Computed values

Formula  Space group  System  Method  Result  measured
S1 Se1 Zn2  Cm  -  r²SCAN  highest zone-centre vibration of the computed cell 316.2 cm⁻¹; energy of mixing from ZnS and ZnSe in the P63mc structure 5.599 meV/atom  -
Ba1 Br4 I4 Sr3  I4mm  -  r²SCAN  highest zone-centre vibration of the computed cell 150.2 cm⁻¹  -
Mn1 Na1 Sb1  P4/nmm  -1.5% [100] uniaxial strain  HSE06  highest zone-centre vibration of the computed cell 205.3 cm⁻¹; largest spin moment on one atom 4.586 μB; energy relative to the unstrained cell 0.945 meV/atom; uniaxial stress, positive in tension -0.797 GPa  unstrained Mn1 Na1 Sb1 (P4/nmm): ordered moment = 4.08 μB (powder, for Mn, 24 K, neutron diffraction)
F1 La1 Se1  Cmcm  -  HSE06  highest zone-centre vibration of the computed cell 377.4 cm⁻¹  -